Calculated properties

When rock salt GaN in Fm-3m (uniaxial strain ε = -1% along [001]) is calculated with rSCAN, the volume is 9 Å³/atom. In the lab, unstrained GaN (P63mc) shows a volume of 11.52 Å³/atom (diffraction).
We ran DFT (LDA) on GeSi₅C₆ in P31m (remark: doubtful: it includes the strain energy of another functional's geometry) and found that its energy of formation is -0.1 eV/atom.
When YAgSe₂ in P-42₁m is calculated with DFT-PBEsol (remark: doubtful), the static permittivity is 18.
When Pt₃SSe₅ in R3 is calculated with PET-OMat-S (machine-learned potential) (remark: doubtful: it includes the strain energy of another functional's geometry), the energy of formation is -0.4 eV/atom.
When NiSi2 in Pnnm is calculated with DFT-PBEsol, the volume is 13 Å³/atom. Measurements on NiSi2 (Fm-3m) find a volume of 13.17 Å³/atom (diffraction).
We ran HSE03 on ScP₂ in P6/mmm and found that its calculated band gap is 0.0 eV.
We ran PET-OMat-S (machine-learned potential) on PdPt₂Pb₂ in R-3m and found that its energy of formation is -0.1 eV/atom.
When ordered KNa₀.₅Li₀.₅S₀.₅Se₀.₅ in Pmm2 ((100) in-plane biaxial strain of +0.5%) is calculated with DFT (r2SCAN), the volume is 26 Å³/atom.